DFT results

crystal	symmetry	case	observed	functional	remark	result
CuZn2GaTe4	I-42m	(100) biaxial strain, ε = -1.6%	-	PBEsol	without LO-TO splitting	top zone-centre optical mode 206 1/cm
MgS2	Pa-3	(001) biaxial strain, ε = -1%	-	PBEsol+D3(BJ)	-	calculated E_gap 2.33 eV
YLaAl2O6	R-3	-	-	PBEsol	-	atomic volume 13.6 Å^3/atom
Cu4Si	I4/m	-	-	PBEsol	-	atomic volume 11.5 Å^3/atom
ZnHg6Te7	R3m	-	-	r2SCAN	-	lowest optical phonon frequency at Γ (imaginary shown as negative) 13.76 1/cm
K2Ag2SeTe	P-6m2	-	-	HSE06	-	calculated minimum direct energy gap 0.771 eV; direction-averaged hole mass m_h (harmonic mean) 0.221 m0
alpha-tin monosulfide	-	-	volume = 24.54 Å³/atom (diffraction)	r2SCAN	-	atomic volume 25.5 Å^3/atom
Ag3SbO4	P-43n	ε_[110] = -2%, uniaxial	-	HSE12	doubtful	calculated E_gap 1.19 eV
rock-salt barium telluride	-	(110) plane strained biaxially by +3%, remaining dimensions unchanged	-	HSE06@PBE	-	calculated E_gap 2.23 eV
zinc-blende ZnSe	-	ε_[001] = -1.5%, uniaxial	unstrained ZnSe (F-43m): volume = 22.55 Å³/atom (diffraction)	PBEsol	-	atomic volume 22.3 Å^3/atom
KNaAu2Se2	Amm2	-	-	PBEsol	-	m_e* 0.34 m0
CrGeF6	R-3	-	-	r2SCAN	doubtful	direction-averaged hole mass m_h (harmonic mean) 6.061 m0
La2Pd2SiAs	P-6m2	under 2 GPa pressure	-	PBEsol	-	D(E) averaged from about 0.2 eV below to about 0.2 eV above E_F 0.587 states/eV per atom
ZrMo3Ge2	I4mm	on the lattice of ZrTi3Ge2	-	HSE06	-	D(E) averaged from about 0.2 eV below to about 0.2 eV above E_F 0.642 states/eV per atom
Au2AgAl	R-3m	-	-	MACE-MPA-0 (machine-learned potential)	-	lowest optical phonon frequency at Γ (imaginary shown as negative) 51.65 1/cm
ZrRhAl2	Cmcm	-	-	PBEsol	-	elastic-constant Debye temperature T_D 405.5 K